Calculated properties

1. Janus SnSSe (space group P3m1), sheet, 3-layer: vdW-DF2 calculated band gap 0.73 eV [experiment: SnSSe (alloy, P-3m1): band gap 1.59 eV (nanostructure, diffuse reflectance)]
2. Ga8Se5Te2S, sheet: HSE06@PBE calculated band gap 2.55 eV
3. cesium cadmium bromide (space group P63/mmc), (10-10) slab, film 13.2 angstroms in thickness: PBE0@PBE calculated band gap 4.95 eV [experiment: bulk CsCdBr3 (P63/mmc): optical gap 4.1 eV (experimental value quoted from earlier work)]
4. MoSeTe (space group P63mc), sheet, 2-layer: HSE06@PBE calculated band gap 1.24 eV
5. hafnon (hafnium silicate), (110) slab, film 9.3 angstroms in thickness: HSE06@PBE calculated band gap 6.29 eV [experiment: bulk HfSiO4 (amorphous): band gap 6.0 eV]
6. InGa2N3 (space group Cm): PBEsol calculated band gap 0.66 eV
7. SnCdTe2 (space group R-3m), (11-20) slab, film 8.7 angstroms in thickness: LDA calculated band gap 0.00 eV
8. Sc2VN3, (10-10) film, slab thickness ca. 8 Å, Miller indices {211} referred to the underlying cubic lattice: r2SCAN calculated band gap 0.00 eV
9. MgZn3CdO5 (space group Cm): PBEsol calculated band gap 0.69 eV
10. RbBa2PCl2 (space group P-6m2), (11-20) slab, film 4.5 angstroms in thickness: PBEsol calculated band gap 1.17 eV
11. Zr4Co2FeNiIn2 (space group Amm2): r2SCAN calculated band gap 0.00 eV
12. PbSnS2 (space group P21/m), sheet, 3-layer: HSE06 (remark: doubtful: the cells may differ in a second way, such as a distortion that only some of them made, so their differences needn't come from the stated change) calculated band gap 1.55 eV [experiment: bulk PbSnS2 (Pnma): optical gap 1.05 eV]